Crystal  Space group  Case  Functional  Remark  Result  experimental value
orthorhombic N1 Ni2  Pnnm  -  SevenNet-0 (machine-learned potential)  doubtful: it relaxed to a cell whose proportions differ from the given one's by over 8%  heat of formation 0.08 eV per atom  -
Ni4BC  P-6m2  1 + 1 superlattice  DFT-PBEsol  -  heat of formation 0.04 eV per atom  -
InGaAl2Sb2As2  P222  2 + 2 superlattice  DFT-r2SCAN  -  heat of formation 0.03 eV per atom  -
orthorhombic N1 Sn1 Ti3  Cmcm  -  DFT-r2SCAN  -  mean atomic volume 15.0 Å3/atom  -
hexagonal Ag1 As1 Eu1  P63/mmc  -  DFT-PBEsol  -  mean atomic volume 22.2 Å3/atom  volume = 23.86 Å³/atom (diffraction)
orthorhombic Co3 Pd1 Pt1  Imm2  -  EAM (force field)  -  mean atomic volume 12.7 Å3/atom  -
tetragonal Ca1 Ge1 Pd2 Si1  P4/nmm  -  DFT-HSE06  -  computed energy gap 0.00 eV  -
tetragonal Al4 Gd1 In2 Y1  P4/mmm  2 + 2 superlattice  DFT-r2SCAN  -  near-Fermi-level density of states (DOS, window half-width ≈ 0.4 eV) 0.339 states/eV per atom; spin polarization around the Fermi energy -6.42 %; largest local magnetic moment (spin contribution) 6.842 μB  -
w-AlN  -  -  AK13  -  conduction-band effective mass 0.35 m0  -
PtAuAl  Cmme  2 + 2 superlattice  WC  -  near-Fermi-level density of states (DOS, window half-width ≈ 0.4 eV) 0.280 states/eV per atom  -
tetragonal In2 Ni1  I4/mcm  -  SevenNet-0 (machine-learned potential)  -  B0 81 GPa  -
rhombohedral Co1 Fe1 Ge1 Ru1  R-3m  2 + 2 superlattice  DFT-r2SCAN  -  mean atomic volume 12.5 Å3/atom  -